Calculated properties

- ruthenium dioxide (RuO2) [#136], (001)-plane biaxial strain: -2.25%: HSE06 hybrid DFT calculated energy gap 0.00 eV; vs measured: unstrained RuO2 (P42/mnm): band gap 0 eV (a metal, no gap)
- B2 RuAl [Pm-3m], +1.5% biaxial strain in the (110) plane: HSE06 hybrid DFT lowest optical phonon frequency at Γ (imaginary shown as negative) 286.0 cm-1
- ordered Mg0.75Zn0.25Au [#123]: GAM volume 18.3 Å^3/atom
- Ag4PtCu [#12]: HSE06 hybrid DFT Debye temperature from elastic constants 229.9 K
- ordered W0.5Mo0.5GeSi [#38]: PET-OMat-S (machine-learned potential) (remark: without LO-TO splitting) highest Γ-point phonon frequency 352 cm-1
- Al7AuCa2 [#99]: PET-OMAD-S (machine-learned potential) lowest optical phonon frequency at Γ (imaginary shown as negative) 70.90 cm-1
- PtTiNb6 [#200]: PET-OMat-S (machine-learned potential) lowest optical phonon frequency at Γ (imaginary shown as negative) 95.62 cm-1
- ordered Sn2.5Ge0.5Si2C [#8], (001)-plane biaxial strain: -1%: PET-MAD-S 1.6 (machine-learned potential) energy difference ΔE with respect to the unstrained lattice 2.286 meV atom⁻¹, average of the two in-plane principal stresses (tension taken as positive) -1.663 GPa
- SnPb5Te6 [#12]: rev-vdW-DF2 shear sound speed (polycrystalline) 1.806 km s⁻¹, Debye temperature from elastic constants 181.5 K
- InZnScLu [#139], (110)-plane biaxial strain: -1.5%: DFT (PBEsol) (remark: without LO-TO splitting) highest Γ-point phonon frequency 213 cm-1
- Ga2PBi [#122]: HSE06 hybrid DFT calculated energy gap 0.41 eV
- TlEr2La [#123]: DFT (PBEsol) net magnetization 1.23 μB per atom
- Al3Ru4Ge [#47]: LAK formation enthalpy -0.65 eV atom⁻¹
- AgZrMg [#194]: PET-MAD-S 1.6 (machine-learned potential) isotropic shear modulus μ (Hill approximation) 33.90 GPa, Young's modulus (Voigt–Reuss–Hill average) 88.82 GPa, C11 130.0 GPa, C12 54.47 GPa, C13 45.33 GPa, C33 151.6 GPa
- CdBaOSe [#186]: HSE06 hybrid DFT calculated smallest direct gap 2.615 eV
- low quartz (silica), 3 GPa: DFT (PBEsol) (remark: without LO-TO splitting) highest Γ-point phonon frequency 1128 cm-1; vs measured: SiO2 (P3221) at ambient pressure: highest zone-centre phonon 1157 cm⁻¹ (1.5 K, infrared reflectivity fit)
- Zn3IrLa4 [#123]: r2SCAN meta-GGA calculated energy gap 0.00 eV
- Zn5MgO6 [#157]: HSE06 hybrid DFT calculated energy gap 2.77 eV
- Hf4O [#221]: MACE-MPA-0 (machine-learned potential) (remark: without LO-TO splitting) highest Γ-point phonon frequency 367 cm-1
- ordered LuCl1.5I1.5 [#174]: DFT (PBEsol) (remark: without LO-TO splitting) highest Γ-point phonon frequency 268 cm-1
- ordered In0.5Ga2.5BSb4 [#160], -1% uniaxial strain parallel to [11-20]: HISS calculated energy gap 0.00 eV
- ordered Sc0.25In0.5Al0.25N [#65]: HSE06 hybrid DFT calculated energy gap 2.22 eV
- cesium sodium indium chloride (Cs2NaInCl6) [#225]: PBEsol+D4 lowest optical phonon frequency at Γ (imaginary shown as negative) 23.24 cm-1
- ordered MgS0.6Se0.4 [#8], (001)-plane biaxial strain: -1.2%: DFT (PBEsol) ε_s 6.9